DFT results

| Formula | Symmetry | System | expt. | Theory | Remark | Result |
|---|---|---|---|---|---|---|
| AlGaNAs(11-20) slab | P3m1 | 5.3 Å slab | - | r²SCAN | - | EA 3.97 eV |
| indium gallium arsenide InGaAs2 | Pmn2_1 | (100) facet, 8.3 Å slab | - | r²SCAN | - | ionization potential (IP) 5.38 eV |
| ZrHfS2Se2 | C2/m | 2D slab, 1 layer thick | - | LDA | - | computed band gap 0.37 eV |
| B1 lithium chloride(110) slab | - | 9.0 Å slab | - | PBEsol | - | EA 1.54 eV |
| Sn | - | (110) film, about 10 Å thick, with Ge for the outermost Sn | - | PBEsol | - | workfunction 4.61 eV |
| Al8C4SO3 | R3m | - | - | r²SCAN | doubtful: it includes the strain energy of another functional's geometry | heat of formation -1.07 eV per atom |
| Nb2CN | R-3m | - | - | r²SCAN | - | density of states within about 0.2 eV of the Fermi energy 0.284 states/eV per atom; mean Fermi speed 7.698 10⁵ m/s |
| L12 MgAg3 | Pm-3m | (111) surface, 9.4 Å film | - | revPBE | doubtful: it includes the strain energy of another functional's geometry | surface energy per unit area 0.67 J/m2 |
| hafnium tungsten nitride HfWN2 | P-6m2 | point defect Sn_W, 1 out of 9 | - | PBEsol | - | unit-cell edge length a 2.939 Å; unit cell dimension c 5.833 Å; avg. dopant–NN distance (6 neighbors) 2.271 Å; ΔV/V (per-atom volumes) 1.125 % |
| AlGa3N4 | P3m1 | C substituting for N (site 4 of 4), 1 in 16 | - | r²SCAN | - | unit-cell edge length a 3.163 Å; unit cell dimension c 10.35 Å; avg. dopant–NN distance (4 neighbors) 1.958 Å; ΔV/V (per-atom volumes) 0.702 % |
| Cs3BrI2(100) slab | Cmmm | 9.4 Å slab | - | PBEsol | - | ⟨dNN⟩ 3.762 Å; height difference between the highest and lowest nuclei in the film 6.366 Å; minimum distance between any two atoms 3.704 Å |
| Ba2SiGe3 | C222_1 | - | - | PET-OMat-S (machine-learned potential) | - | bulk modulus B0 39 GPa |
| gallium aluminum nitride GaAl3N4 | Pm | point defect Cd_Al (site 1 of 3), 1 out of 12 | - | MACE-MPA-0 (machine-learned potential) | - | substitution energy E_sub 4.62 eV |
| Si5C2Ge3(100) slab | Imm2 | 5.2 Å slab | - | PBEsol | - | density of states within about 0.2 eV of the Fermi energy 0.279 states/eV per atom |
| cadmium germanium nitride (CdGeN2) | P3m1 | - | - | PET-OMAD-S (machine-learned potential) | - | C44 41.07 GPa |
| HfWNi4 | C2/m | - | - | PBEsol | - | volume per atom 12.9 Å³ per atom |
| Pb2STe(010) slab | C2/m | 11.0 Å slab | - | HSE06@PBE | doubtful: the step to a band edge, which was taken from another method's bands, may not hold here | computed band gap 0.56 eV |
| Sn2S3Se | Cm | - | - | r2SCAN+D3(BJ) | - | unit-cell edge length a 13.65 Å; unit-cell parameter b 3.702 Å; unit cell dimension c 6.404 Å; calculated density 4.789 g/cm3; ⟨dNN⟩ 2.592 Å; β (conventional cell) 117.9 degrees |
| titanium niobium tantalum silicide Ti2NbTaSi4 | Pmmm | neutral point defect Si_Nb, 32-atom supercell | - | PBE | - | density of states within about 0.4 eV of the Fermi energy 0.597 states/eV per atom |
| YNbV5Sn6 intermetallic | Cmm2 | - | - | PET-OMAD-S (machine-learned potential) | - | bulk modulus B0 123 GPa |
| calcium magnesium fluoride CaMgF4 | P4/mmm | - | - | PBEsol | - | highest zone-center phonon frequency of the computed cell 445.6 1/cm |
| barium manganese antimonide BaMn2Sb2 | I4/mmm | - | ordered moment = 3.83 μB (tetragonal ThCr2Si2-type, single crystal, for Mn, 6 K, single-crystal neutron diffraction) | PBEsol | not the ground state | density of states within about 0.4 eV of the Fermi energy 0.876 states/eV per atom; spin polarisation in the vicinity of the Fermi level -32.90 %; largest local spin magnetic moment μ_spin 3.381 μ_B |
| rhodium iridium oxide RhIrO4 | Cmmm | (010) facet, 12.9 Å slab | - | PBE | - | ⟨dNN⟩ 1.970 Å; height difference between the highest and lowest nuclei in the film 12.18 Å; minimum distance between any two atoms 1.952 Å |
| InAlS3 | R32 | - | - | PET-OMAD-S (machine-learned potential) | - | bulk modulus B0 89 GPa |